Task: estimate the r2SCAN+rVV10 result for a (010) slab of PdAuSn₈ (C222, No. 21) (17.3 Å thick film).
Answer: calculated band gap 0.00 eV

Q: What does PBEsol give for a (112̄0) slab of CoPtCu (P3m1, No. 156) (4.0 Å thick film)?
A: The mean distance to the nearest neighbour is 2.415 Å, the distance between the film's outermost nuclei is 2.694 Å and the shortest distance between two atoms is 2.160 Å.

Q: What does LDA give for a (101̄0) slab of InAlS₃ (R3̄, No. 148) (3.7 Å thick film)?
A: The electron affinity is 4.78 eV.

Q: What does PBE give for a free-standing 2D crystal of 1T-hafnium(IV) selenide (layer count 2)?
A: The ionization energy is 5.72 eV.

Q: What does PBEsol give for a (111) slab of vacancy-ordered double perovskite Rb₂WCl₆ (22.7 Å thick film)?
A: The calculated band gap is 0.00 eV.

Q: What does PBE give for AgBaF₃ (Pm3̄m, No. 221) (remark: doubtful: the gap is so narrow that the bands may be inverted)?
A: The hole mass (harmonic mean over directions) is 1.008 m_e.

Q: What does PBE give for a neutral Sr-site vacancy (V_{Sr}) in cubic strontium hafnium oxide (Pm3̄m, No. 221) (vs. pure elements, 40 atoms/cell)?
A: The defect formation energy is 7.68 eV.

Q: What does PBEsol give for B20 manganese silicide?
A: The density of states within about 0.4 eV of the Fermi level is 0.763 states/eV per atom, the spin polarisation near the Fermi level is -20.66 % and the largest spin moment on one atom is 0.908 μB.
Measurements on it find an ordered moment of 0.4 μB (cubic B20, for Mn, 0 K).

Task: estimate the PBEsol result for a neutral P-on-Mo antisite in MoNiP (P-62m) (27-atom cell).
Answer: mean outward shift of the defect site's first shell of neighbours 0.012 Å and largest shift of a host atom 0.386 Å

Task: estimate the MS2 result for SnPb3S4 (Pm-3m) (remark: doubtful: it includes the strain energy of another functional's geometry).
Answer: energy of formation -0.49 eV/atom

Q: What does GLLB-SC give for Ba₂HF₃ (R3m, No. 160)?
A: The calculated band gap is 8.35 eV.

Q: What does HSE06@PBE give for AlGa₃O₆ (Cm, No. 8)?
A: The calculated band gap is 4.15 eV.
Measurements on Al0.5Ga1.5O3 (alloy, monoclinic beta, C2/m) find a band gap of 5.15 eV (film, XPS energy loss onset).

Task: estimate the PBEsol result for a (001) slab of WMo₂Si₆ (C222, No. 21) (13.2 Å thick film).
Answer: work function 4.28 eV

Task: estimate the r2SCAN+rVV10 result for the (001) surface of Cs2CdF4 (I4/mmm) (22.3 Å film).
Answer: electron affinity 1.24 eV

Q: What does PBEsol give for As substituting for Si (next to 3 Si and 1 Sn) in SnSi3 (R3m) (under +3% of biaxial strain in the (0001) plane ({111} on the underlying cubic axes), 1 in 21)?
A: The substitution energy is 0.13 eV.

Q: What does PBEsol give for a (112̄0) slab of CoFe (R3̄m, No. 166) (6.2 Å thick film)?
A: The work function is 4.37 eV.